Simulation summary

When rutile (titanium dioxide) is calculated with LDA+U, the calculated smallest direct gap is 2.039 eV. In the lab, TiO2 (P42/mnm) shows a smallest direct gap of 3.2 eV (rutile).
When SnGeO4 (Cmmm) is calculated with vdW-DF-cx, the calculated smallest direct gap is 0.251 eV.
When Ca2OI2 (Cmmm) is calculated with revPBE, the calculated energy band gap is 1.98 eV.
When Ga7P4Sb3 (Cm) (Cm order with 33% unlike pairs) is calculated with SCAN (remark: doubtful: it includes the strain energy of another functional's geometry), the configurational energy relative to the ordered Cm structure containing 52% unlike pairs is -0.284 meV atom⁻¹.
We ran PBE on In2CO (R3m) and found that its lowest optical-branch frequency at the BZ center (negative for an imaginary mode) is 73.46 cm-1.
We ran PBE on Cs2MnSnTe4 (Fddd) and found that its unit-cell parameter a is 6.809 Å, its b-axis lattice constant is 15.84 Å, its c is 26.20 Å, its density is 4.465 g cm⁻³, its mean nearest-neighbour distance is 3.079 Å and its shortest Cs–X distance (X in the first shell) is 3.992 Å. Experiment gives it a = 6.819, b = 15.063, c = 25.967 Å (diffraction, on the paper's own axes).
We ran MACE-MPA-0 (machine-learned potential) on Al4Sb3Bi (Pmm2) and found that its lowest optical-branch frequency at the BZ center (negative for an imaginary mode) is 52.54 cm-1.
When Ge7Si (Pmm2) (+3% biaxial strain in the (100) plane, other dimensions held) is calculated with LDA, the lowest optical-branch frequency at the BZ center (negative for an imaginary mode) is 78.52 cm-1.